Computed values

1. CuNiSb2 [P-3m1]: PBEsol volume 17.9 Å³ per atom [experiment: volume = 18.26 Å³/atom (diffraction)]